We ran hybrid DFT (HSE06) on Ga3As2Sb (Imm2) (on the lattice of In3As2Sb) (remark: doubtful: the step to a band edge, which was taken from another method's bands, may not hold here) and found that its calculated E_gap is 0.00 eV.
When Na2Pb2Cl3I3 (P-4m2) (at 0.5 GPa) is calculated with PBE0@PBE, the calculated E_gap is 3.32 eV.
When Fe1 Mn1 Pt1 (Cm) is calculated with DFT-PBEsol, the calculated E_gap is 0.00 eV.
When Ba1 O6 Sb2 (P-31m) ((0001)-plane biaxial strain: -0.8%) is calculated with PBE+D3(BJ), the calculated E_gap is 3.12 eV.
We ran WC on Ge1 Hf2 Si3 Ti2 (Pm) and found that its calculated E_gap is 0.00 eV.
When Ga1 In1 Se1 Te1 (R3m) ((0001)-plane biaxial strain: +0.5%) is calculated with B3LYP (remark: doubtful: the step to a band edge, which was taken from another method's bands, may not hold here), the calculated E_gap is 0.35 eV.
We ran HSE06+D3(BJ) on Cd1 O2 Zn1 (P3m1) and found that its calculated E_gap is 1.18 eV.
When ST12 Ge (under uniaxial strain of +1.5% in the [110] direction, other dimensions fixed) is calculated with GFN1-xTB (tight binding), the calculated E_gap is 0.46 eV.
We ran DFT-PBEsol on As1 Br1 Na1 Y1 (P4/mmm) (under biaxial strain of -3% in the (001) plane, other dimensions fixed) and found that its calculated E_gap is 0.00 eV.
We ran r²SCANh on tetragonal PbTiO3 (P4mm) (-1.5% biaxial strain in the (001) plane) and found that its calculated E_gap is 2.83 eV.
We ran HSE03 on Ba2 O6 Sc1 Ta1 (P4/mmm) and found that its calculated E_gap is 2.11 eV. In the lab, Ba2 O6 Sc1 Ta1 (Fm-3m) shows a band gap of 4.66 eV (powder, diffuse reflectance).
When Nb2Se5 (Pbam) is calculated with hybrid DFT (HSE06), the calculated E_gap is 0.49 eV.
We ran DFT (LDA) on Al2 C3 Si2 Ta3 (R3m) ((10-10)-plane biaxial strain: +1.5%) and found that its calculated E_gap is 0.00 eV.
When Cd1 Cs1 Se3 Y1 (Cmcm) is calculated with HSE06@PBE, the calculated E_gap is 3.07 eV. Measurements on it find an optical gap of 2.54 eV (for light along the 11.1 Å axis, at an unstated temperature, by optical absorption, on a single crystal).
We ran hybrid DFT (HSE06) on Al1 Co4 Li1 Se8 (F-43m) and found that its calculated E_gap is 1.19 eV.
When 4H-SiC is calculated with hybrid DFT (HSE06), the calculated E_gap is 3.17 eV. In the lab, it shows a band gap of 3.3 eV (4H).
When Au1 K1 O2 (Cmcm) (in the KCuO2 lattice) is calculated with PBE+D3(BJ), the calculated E_gap is 1.84 eV.
When N3 Nb1 Ta2 (Pmm2) (uniaxially strained by +1% along [010]) is calculated with DFT-PBE, the calculated E_gap is 0.00 eV.
When Ba3 C1 (P63/mcm) ((0001)-plane biaxial strain: -1%) is calculated with DFT-PBE, the calculated E_gap is 0.00 eV.
We ran hybrid DFT (HSE06) on ScInN2 (P3m1) and found that its calculated E_gap is 2.51 eV.
When Mo1 O6 Te1 (P21/m) is calculated with DFT-PBE, the calculated E_gap is 0.00 eV.
When Co1 Ge1 Ni1 Si1 (Pmm2) (uniaxially strained by +2.4% along [001]) is calculated with WC, the calculated E_gap is 0.00 eV.
When Ge2 O8 Si1 Sn1 (C2/m) ((001)-plane biaxial strain: +1%) is calculated with HSE06@PBE, the calculated E_gap is 3.64 eV.
We ran PBE+D3(BJ) on GeSiCSn (P3m1) (+2.4% uniaxial strain along [0001]) and found that its calculated E_gap is 0.00 eV.